Task: estimate the r2SCAN+SOC result for the (110) surface of TiNb$_2$Ru$_3$ (P4/mmm) (slab thickness = 4.3 Å).
Answer: work function φ 4.39 eV

Task: estimate the MEAM (force field) result for the (10-11) surface of Co4Pd (P-3m1) (8.8 Å film).
Answer: surface formation energy 2.06 J m⁻²

Task: estimate the r²SCAN result for Ge4SSe3 (Pc).
Answer: calculated largest E$_g$ near the Fermi energy 1.125 eV and calculated energy gap between occupied and unoccupied states 1.125 eV
In experiments on GeS0.25Se0.75 (alloy, Pnma), the band gap is 1.27 eV (nanostructure, diffuse reflectance).

Task: estimate the HSE06 result for Hf replacing Ba (14-fold site) in Ba$_5$Ga$_5$Sn (P$\bar{6}$m2) (1 out of 15).
Answer: substitutional energy 2.02 eV

Q: What does MACE-MPA-0 (machine-learned potential) give for Sr2ScBiO6 (R-3)?
A: The largest normal-mode wavenumber at the simulation cell's Brillouin-zone center is 678.2 1/cm.

Q: What does r2SCAN+SOC give for the (10$\bar{1}$0) surface of Sc$_3$Ru$_3$BP$_2$ (P$\bar{6}$2m) (slab thickness = 5.6 Å) (remark: doubtful: it includes the strain energy of another functional's geometry)?
A: The surface formation energy is 2.18 J m⁻².

Q: What does r²SCAN give for Mg$_2$ZrSc$_5$Ru$_4$ (I4/mmm)?
A: The ΔE$_f$ is -0.53 eV/atom.

Q: What does PBEsol+DMFT give for P replacing As (site 1 of 2) in Co$_2$As (P$\bar{6}$2m) (1 out of 9)?
A: The largest long-lived d-shell local moment in the paramagnetic state is 0.503 μ_B and the largest instantaneous d-electron local moment is 1.467 μ_B.

Q: What does r2SCAN+rVV10 give for Cd replacing Bi (8-fold site) in MgLa$_3$Bi$_5$ (P6$_3$/mcm) (1 out of 20)?
A: The substitutional energy is 0.45 eV.

Task: estimate the HSE06 result for ScHf$_6$N$_8$ (Fm$\bar{3}$m) (remark: doubtful).
Answer: electronic density of states near the Fermi level (within about 0.4 eV) 0.146 states/eV per atom

Q: What does PBEsol+DMFT give for Ni replacing Fe (next to 4 Al and 8 Fe) in Fe$_6$GaAl (P4/mmm) (with 8.33% nickel)?
A: The largest long-lived d-shell local moment in the paramagnetic state is 1.834 μ_B and the largest instantaneous d-electron local moment is 2.346 μ_B.

Q: What does HSE12 give for a two-dimensional (2D) nanosheet of Si$_2$Te$_2$I (P$\bar{1}$) (4 layers thick)?
A: The calculated E$_g$ is 2.33 eV.

Q: What does HSE06 give for CaAu$_2$Al (R$\bar{3}$m)?
A: The electronic density of states near the Fermi level (within about 0.2 eV) is 0.374 states/eV per atom and the mean Fermi speed is 9.418 10⁵ m/s.

Q: What does HSE06 give for Se replacing Te in BeZn$_3$Te$_4$ (P$\bar{4}$3m) (1 out of 16) (remark: doubtful: it includes the strain energy of another functional's geometry)?
A: The substitutional energy is -0.46 eV.

Q: What does PBEsol give for Cd replacing Pd (site 2 of 4) in Pd$_9$NiSn$_2$ (P4/mmm) (with 5.56% cadmium) (remark: doubtful)?
A: The total spin moment m$_s$ of the cell is 2.629 μ_B.

Q: What does PBEsol give for Ca4Zn3Cd (Fmmm)?
A: The average volume per atom is 24.4 Å³/atom.